A free-standing 2D crystal of ScGe2SbS5 (+2% in-plane biaxial strain) was studied in DFT-HSE06, where its calculated band gap E_g equals 1.18 eV.
tetragonal TiPbO3 (P4mm) (+1.5% (100) biaxial strain) was studied in GW (G₀W₀@PBE), where its calculated band gap E_g equals 3.46 eV.
Within DFT (LDA), cristobalite-type BPO4 is found to have a calculated band gap E_g of 7.35 eV.
Within HSEsol, Ga2In2SSe3 (P3m1) is found to have a calculated band gap E_g of 1.29 eV.
Within HSE06@PBE, Te2MoO9 (P-3m1) (under 9 GPa) is found to have a calculated band gap E_g of 2.58 eV.
Sc2InGaN4 (Cmmm) was studied in r2SCAN0, where its calculated band gap E_g equals 2.41 eV.
Within HSE06@PBE, Ga4SeS3 (P3m1) is found to have a calculated band gap E_g of 2.11 eV.
As4Ga3AlN8 (P3m1) (fixed In4Ga3AlN8 cell) was studied in DFT (LDA), where its calculated band gap E_g equals 0.00 eV.
wurtzite GaN (P63mc) was studied in PBEsol0, where its calculated band gap E_g equals 3.62 eV. Experiment gives it a band gap of 3.5 eV (hexagonal, 0 K).
Within DFT-HSE06, TiHf2SiO8 (Cmm2) is found to have a calculated band gap E_g of 3.67 eV.
LiCrSi2O6 (C2/c) (spins alternating (001) planes) was studied in AM05, where its calculated band gap E_g equals 1.89 eV.
Within DFT-PBEsol, Al3CuAg (P2/m) is found to have a calculated band gap E_g of 0.00 eV.
Within DFT-PBE, a sheet of SnSb2Te4 is found to have a calculated band gap E_g of 0.62 eV.
SrBaF4 (Pmn21) ([010]–[100] shear strain: +3.6%) was studied in DFT-PBEsol, where its calculated band gap E_g equals 6.58 eV.
Mg4TeO7 (F-43m) (-1.2% (001) biaxial strain) was studied in LAK, where its calculated band gap E_g equals 1.61 eV.
Within r2SCANh, AgHF2 (R-3m) is found to have a calculated band gap E_g of 2.92 eV.
InGa2AlSb4 (P1) was studied in DFT-r2SCAN, where its calculated band gap E_g equals 0.19 eV.
Mg2Ca2Li2O5 (P-3m1) was studied in HSE06@PBE, where its calculated band gap E_g equals 6.05 eV.
Al2RuCo (P4/mmm) (uniaxial ε_[001] = +3%, ε_⊥ = 0) was studied in DFT-PBEsol, where its calculated band gap E_g equals 0.00 eV.
Within rev-vdW-DF2, Cs2LiYCl6 (P4/mmm) (P4/mmm order with 33% unlike pairs) is found to have a calculated band gap E_g of 2.32 eV. When Cs2LiYCl6 (Fm-3m) is measured, the band gap is 7.5 eV (estimate from optical spectroscopy).
vacancy-ordered double perovskite SnCs2I6 (+1.5% (001) biaxial strain) was studied in DFT-PBEsol, where its calculated band gap E_g equals 0.00 eV.
GeSiCSn (Pmn21) (-1% [001] uniaxial strain) was studied in DFT-PBEsol (remark: doubtful: the gap is so narrow that the bands may be crossed or inverted), where its calculated band gap E_g equals 0.14 eV.
Within LAK, TiSnBa2O6 (P4/mmm) (under 3 GPa) is found to have a calculated band gap E_g of 3.36 eV.
Within DFT-PBE, 1T-FeCl2 (P-3m1) (started as octahedral (1T)) is found to have a calculated band gap E_g of 0.00 eV.
Within revTPSS, InAuSTe (R3m) is found to have a calculated band gap E_g of 0.00 eV.
CuPt-ordered In2SbAs (R3m) (+2.4% biaxial strain in the (0001) plane) was studied in DFT-r2SCAN (remark: doubtful: the gap is so narrow that the bands may be crossed or inverted), where its calculated band gap E_g equals 0.06 eV. Experimentally, InAs0.50Sb0.50 (alloy, zinc blende, F-43m) has a band gap of 0.11 eV (film, 5 K, magneto-infrared transmission).
Within GFN1-xTB (tight binding), WSSe (Pm) (-1.2% biaxial strain in the (001) plane) is found to have a calculated band gap E_g of 1.49 eV. In the lab, WSSe (P3m1) shows an optical gap of 1.9 eV (film, 1 layer, 0 K, photoluminescence).
Within DFT (LDA), WMoO6 (P21/m) (P21/m order with 33% unlike pairs) is found to have a calculated band gap E_g of 1.19 eV.
Within DFT-HSE06, NbLuO4 (P21) is found to have a calculated band gap E_g of 4.14 eV.
Within DFT-r2SCAN, Pb2LaNaO6 (Amm2) is found to have a calculated band gap E_g of 0.00 eV.
Within HSE06@PBE, NbTaO5 (Pmn21) (+2% [001] uniaxial strain) is found to have a calculated band gap E_g of 4.04 eV.
Within HSE06@PBE, PbZrBa2O6 (P4/mmm) (+2% [110] uniaxial strain) is found to have a calculated band gap E_g of 1.62 eV.